Compound & Symmetry & System & observed & Method & Computed band gap [eV] \\
\hline
Ba3FeO9Sn2 & P-3m1, no. 164 & P = 5 GPa & - & MS1 & 0.00 \\
carbon ditelluride (CTe2) & Pa-3, no. 205 & - & - & MS-PBEl & 0.00 \\
Hf2Se3SnTe3 & P3m1, no. 156 & - & - & HSE06+D3(BJ) & 0.00 \\
AgAs2CuGa4Te4 & C222, no. 21 & P = 8 GPa & - & LDA & 0.21 \\
RbK4AuAs2 & R-3m & - & - & HSE06 & 1.34 \\
dizirconium silicide (Zr2Si) & I4/mcm, no. 140 & uniaxially strained by +1.2% along [110] & unstrained Zr2Si (tetragonal, I4/mcm): band gap = 0 eV (metallic, no gap) & v2-sregTM & 0.00 \\
As3PSi2Zn2 & C2, no. 5 & - & - & PBEsol & 1.03 \\
fluorite-type nickel disilicide & - & +0.75% isotropic strain within the (001) plane & - & rSCAN & 0.00 \\
HfPtS3Te & P3m1, no. 156 & uniaxially strained by +3% along [0001] & - & HSE12s & 0.86 \\
Ba6O8Sn & Fm-3m, no. 225 & in the Sr6SnO8 lattice & - & HSE06 & 2.78 \\
AsIrTe & Pca21, no. 29 & - & - & HSE06 & 1.42 \\
GeHfNbSi & P21/m, no. 11 & - & - & PBEsol+SOC & 0.00 \\
Ge4SeTe3 & Pmc21, no. 26 & +3% equibiaxial strain in (001), other strain components zero & - & evGW0@r²SCAN & 0.63 \\
Cu4In3Ni4Pd & P3m1, no. 156 & P = 6 GPa & - & r²SCAN-L & 0.00 \\
BaEr2MnO5 & Immm, no. 71 & - & - & PBEsol & 0.00 \\
CaIrO3 & P6322 & at 6 GPa & CaIrO3 (post-perovskite, Cmcm) at ambient pressure: band gap = 0.34 eV (resistivity) & HSE06 & 0.00 \\
CdHgO2 & I-42d, no. 122 & - & - & HSE06 & 0.00 \\
C4GeSi5 & Imm2, no. 44 & uniaxially strained by +1% along [100] & - & r2SCAN & 0.00 \\
PdSiTi & P63mc, no. 186 & - & - & HSEsol & 0.00 \\
MnFe8Co3Ni4 & P4mm & - & - & r2SCAN & 0.00 \\
Cl6CuNa2Sn & R3, no. 146 & P = 1 GPa & - & PBEsol+DMFT & 0.00 \\
GaInN4Sc2 & Ima2, no. 46 & P = 5 GPa & - & HSE06 & 3.12 \\
F3O3Tl3W & R3, no. 146 & - & - & DD-r²SCANH & 5.68 \\
CoMg4STe4 & I-4, no. 82 & - & - & HSE06 & 2.50 \\